DFT results

When a 2D sheet of WSSe (biaxial strain ε∥ = -1.2%) is calculated with GFN1-xTB (tight binding), the computed smallest direct gap is 2.312 eV.
When VTaO4 (P-421m) is calculated with GGA-PBEsol, the density is 7.548 g/cm³, the mean distance to the nearest neighbour is 1.968 Å, the lattice constant a is 4.677 Å, the lattice constant c is 5.951 Å and the mean distance from the V site to its 6 nearest neighbours is 1.987 Å.
When Mo2WTaN2 (P21/m) is calculated with GGA-PBEsol, the volume is 12 Å³/atom.
Measurements on Mn (I-43m) find an ordered moment of 0.6 μB (for Mn). We ran GGA-PBEsol on manganese metal (Mn) (Im-3m) and found that its elastic constant C12 is 249.9 GPa, its elastic constant C44 is 146.4 GPa and its largest spin moment on one atom is 0.631 μB.
When a sheet of WVS4 (on the lattice of WMoS4) is calculated with GGA-PBE, the computed band gap is 0.0 eV.
We ran GGA-PBEsol on Al3Te4 (Fd-3m) (remark: without LO-TO splitting) and found that its top optical phonon is 311 cm-1.
We ran GGA-PBE on Pb2AgCsI6 (P4/mmm) and found that its computed band gap is 0.6 eV.
When Zn2As3I (C2/c) (-0.75% uniaxial strain parallel to [010]) is calculated with GGA-PBE, the energy relative to the unstrained cell is 0.310 meV/atom and the uniaxial stress, positive in tension is -0.470 GPa.